Calculated properties

Compound & Space group & Case & Functional & Remark & Result & measured \\
\hline
D024 Pt3Ti & P6_3/mmc, hexagonal & Pt-site Li (site 2 of 2), 1/24 substitution & rev-vdW-DF2 & doubtful: it includes the strain energy of another functional's geometry & ΔE_sub 0.23 eV & - \\
GaAg6Au5 & Immm, orthorhombic & (001)-oriented surface, 17.9 Å thick film & DFT (PBEsol) & - & density of electronic states g(E) within roughly 0.2 eV on either side of the Fermi level 0.270 states/eV per atom & - \\
CuNi4Co & P4/mmm, tetragonal & (101)-oriented surface, 4.8 Å thick film & HSE06 hybrid DFT & doubtful: the cells may be in different spin or electronic states, so their differences needn't come from the stated change & density of electronic states g(E) within roughly 0.2 eV on either side of the Fermi level 0.313 states/eV per atom; spin polarization near the Fermi level -18.89 %; max. atomic spin moment ms 2.208 μ_B & - \\
Ba3Mn2WO9 & P-3m1 & Mg substituting for Mn, 1 in 4 & TASK & - & net magnetic moment of the simulation cell (spin only) 11 μ_B; max. atomic spin moment ms 4.107 μ_B & - \\
AuPt4 & I4/m, tetragonal & (110)-oriented surface, 13.3 Å thick film & optPBE-vdW & doubtful: it includes the strain energy of another functional's geometry & surface energy γ 2.03 J m-2 & - \\
Al3Ga2BN6 & R3, rhombohedral & Ga-site Hg (site 2 of 2), 1/8 substitution & r2SCAN meta-GGA & - & lattice parameter a 5.303 Å; c 14.82 Å; average distance from the impurity site to the 4 nearest atoms 2.212 Å; relative change in volume per atom 1.800 % & - \\
Al2NP & R3m, rhombohedral & neutral vacant Al site (4-fold site), 52-atom host supercell, chemical potentials taken from the elemental phases & r2SCAN+D3(BJ) & - & formation energy 2.06 eV & - \\
GeTe & P3m1, trigonal & sheet, 2-layer stack & r2SCAN+rVV10 & doubtful & conduction band minimum below the vacuum level 4.03 eV & GeTe (R3m): electron affinity 4.2 eV (2e+20 carriers per cm³, from Al-Al2O3-GeTe junction, tunnelling) \\
CoLi17O18 & C2, monoclinic & intermediate pair & r2SCAN+rVV10 & - & theoretical max. energy gap near EF 1.060 eV; theoretical electronic gap between occupied and empty levels 1.060 eV & - \\
Ca2AlGeAs & P-1 & Pb substituting for As, 1 in 6 & r2SCAN meta-GGA & - & net magnetic moment of the simulation cell (spin only) 1 μ_B; max. atomic spin moment ms 0.224 μ_B & - \\
Mn3Nb2Ta & P4/mmm, tetragonal & (110)-oriented surface, 4.3 Å thick film & HSE06 hybrid DFT & - & work function Φ 4.44 eV & - \\
InAg2NaCl6 & R3, rhombohedral & In-site Pb, 1/4 substitution & DFT (PBEsol) & - & theoretical max. energy gap near EF 1.545 eV; theoretical electronic gap between occupied and empty levels 0.000 eV & - \\
CdSnS2 & P63mc & - & r2SCAN meta-GGA & - & volume per atom 26.7 Å^3/atom & - \\
ordered PtSe1.8Te0.2 & P3m1, trigonal & neutral Se-on-Pt antisite defect (site 3 of 5), 60-atom supercell & r2SCAN+D3(BJ) & - & mean outward relaxation of the nearest neighbours around the defect 0.146 Å; largest displacement magnitude among host-lattice atoms 0.148 Å & - \\
KNaZnSe2 & C2/c & (001) surface, 8.1 Å film & DFT-LDA & doubtful: it includes the strain energy of another functional's geometry & surface energy γ 0.45 J m-2 & - \\
Mg2HgZn2S5 & Cm & neutral S vacancy (next to 3 Mg and 1 Zn), 30-atom cell, from the pure elements & DFT (PBEsol) & - & formation energy 3.77 eV & - \\
CdAs2 & I4_122, tetragonal & Cd-site Cu, 1/8 substitution & SG4 & - & ΔE_sub 0.92 eV & - \\
Mg2SiO4 & Fd-3m, cubic & Mg-site Mo, 1/16 substitution & SCAN & - & net magnetic moment of the simulation cell (spin only) 2 μ_B; max. atomic spin moment ms 1.729 μ_B & - \\
CuAg2Co & Pmm2, orthorhombic & - & SOGGA & - & density of electronic states g(E) within roughly 0.4 eV on either side of the Fermi level 0.918 states/eV per atom; spin polarization near the Fermi level -66.30 %; max. atomic spin moment ms 1.723 μ_B & - \\
Pt2Mg5 & C2/c, monoclinic & (001)-oriented surface, 7.5 Å thick film & r2SCAN+D3(BJ)+SOC & - & density of electronic states g(E) within roughly 0.2 eV on either side of the Fermi level 0.374 states/eV per atom & - \\
Cr2CaBa2O6 & I4/mmm, tetragonal & neutral vacant Ba site, 44-atom supercell & DFT (PBEsol) & - & net magnetic moment of the simulation cell (spin only) 22 μ_B; max. atomic spin moment ms 2.247 μ_B & - \\
NiPtCoFe & R3m, rhombohedral & (11-20)-oriented surface, 5.2 Å thick film & HSE06 hybrid DFT & doubtful: the run may have ended in a false, metastable or unconverged electronic or spin state & magnetic moment 1.63 μB per atom & - \\
AuAg3 & C2/m & (010) surface, 7.2 Å film & DFT-LDA & doubtful: it includes the strain energy of another functional's geometry & surface energy γ 1.61 J m-2 & - \\
In2Pd5Ge & Pbam, orthorhombic & (100)-oriented surface, 5.6 Å thick film & r2SCAN+SOC & - & density of electronic states g(E) within roughly 0.2 eV on either side of the Fermi level 0.411 states/eV per atom & - \\
AlAgAu2 & P4/mmm, tetragonal & (110)-oriented surface, 4.4 Å thick film & SOGGA & - & work function Φ 4.53 eV & - \\
zircon (ZrSiO4) & - & - & MACE-MPA-0+D3(BJ) (machine-learned potential) & - & isotropic shear modulus μ (Hill approximation) 94.02 GPa; Hill Young's modulus EH 245.3 GPa; second-order elastic constant C11 378.2 GPa; second-order elastic constant C12 68.78 GPa; second-order elastic constant C13 144.4 GPa; second-order elastic constant C33 436.5 GPa & shear modulus 109 GPa (zircon, single crystal, 298 K, isotropic average, nonmetamict), Young's modulus 165 GPa (zircon, ceramic, 298 K), C11 426.8 GPa (single crystal, 295 K, adiabatic), C12 69.2 GPa (zircon), C13 154.2 GPa (zircon, single crystal, set ii of three), C33 490.8 GPa (single crystal, 295 K, adiabatic) \\
Ag2Ca & Imma, orthorhombic & Ca-site Y, 1/8 substitution & optB86b-vdW & - & density of electronic states g(E) within roughly 0.4 eV on either side of the Fermi level 0.457 states/eV per atom & - \\
AuO & C2/c, monoclinic & (001)-oriented surface, 10.2 Å thick film & DFT (PBEsol) & - & density of electronic states g(E) within roughly 0.2 eV on either side of the Fermi level 0.754 states/eV per atom & - \\
HfSr2Te4 & Pbam, orthorhombic & (010)-oriented surface, 13.1 Å thick film & HSE12s & - & E_vac − E_VBM 4.90 eV & - \\
Ga2Ag4Mg2OF13 & P1, triclinic & dopants close together & PBE0 & doubtful: it includes the strain energy of another functional's geometry & energy change ΔE on forming the pair from isolated defects 0.310 eV & - \\
Ti3NbRu4 & P4/mmm & - & r2SCAN meta-GGA & - & density of electronic states g(E) within roughly 0.4 eV on either side of the Fermi level 0.540 states/eV per atom & - \\
Cd2Si2PAs3 & C2, monoclinic & P-site Ge, 1/4 substitution & r2SCAN+rVV10 & - & theoretical max. energy gap near EF 0.824 eV; theoretical electronic gap between occupied and empty levels 0.122 eV & - \\